- (111)-oriented half-Heusler NiZnSb surface, no spin: r2SCAN specific surface energy 0.97 J m-2
- Ni2P (P-62m): r2SCAN+rVV10 cell volume per atom 10.8 Å^3/atom [experiment: volume 11.17 Å³/atom (diffraction)]
- (10-14)-oriented KDyTe2 surface (R-3m, no. 166): r2SCAN (remark: 4f levels left out) electron affinity χ from a semilocal functional 3.06 eV, semilocal ionisation potential IP = E_vac − E_V 4.70 eV
- (131)-oriented Sc3SiTe2 surface (C2/m, no. 12): the study of adsorption in HSE06+D4 (starting from r2SCAN's structures) HSE06+D4 adsorption energy of hydrogen -0.03 eV
- PbOs2O6 (P-31m, no. 162): r2SCAN modulus of elasticity in shear 43 GPa, elastic modulus 113 GPa
- Ag2CuPTe4 (I-4, no. 82), hydrogen interstitial (H_i): the study of a defect (r2SCAN+rVV10, against HSE06's band edges) defect formation energy (DFE) with E_F at the center of the band gap, under defect-favoring growth conditions 1.60 eV
- Al2GeTe (I-42d, no. 122), neutral aluminum-site vacancy (VAl), Al-rich: r2SCAN E_f 2.40 eV
- Sr5La5CuNi4O20 (P1, no. 1): r2SCAN+U density ρ 6.37 g/cc, energy relative to the most stable decomposition products 2 meV atom⁻¹, N(E_F) 0.02 per eV per atom
- Ba7FeTi20O36 (Cm, no. 8): r2SCAN+U modulus of elasticity in shear 91 GPa, elastic modulus 227 GPa
- Mn2RuGe (F-43m, no. 216): r2SCAN net spin moment 0.00 μ_B/atom
- MgZn2S3 (Cmc2_1, no. 36): HSE06 computed electronic band gap 3.78 eV
- Li2GeF6 (P321, no. 150): r2SCAN E_form -2.96 eV atom⁻¹
- SnGe3Te4 (R3m, no. 160): r2SCAN+rVV10 cell volume per atom 28.8 Å^3/atom
- Cs4Au7Sn2 (R-3m, no. 166): r2SCAN E_form -0.42 eV atom⁻¹
- (21-1)-oriented Ti5N2 surface (C2/c, no. 15): PBEsol work function φ 3.29 eV
- Ba2Sr2As2O (I4/mmm, no. 139): TASK computed difference between the minimum direct gap and the fundamental gap with the TASK functional 0.00 eV